Simulation summary

[DFT (PBE)] CuTaCo2 [P4/mmm], on the lattice of TiTaCo2 (remark: doubtful): unscreened plasma frequency along c = 4.957 eV
[DFT (r2SCAN)] scandium oxide [C2/m], -1.2% [001] uniaxial strain: V/N = 12.1 A^3/atom; vs observed: unstrained Sc2O3 (Ia-3): volume = 11.92 Å³/atom (diffraction)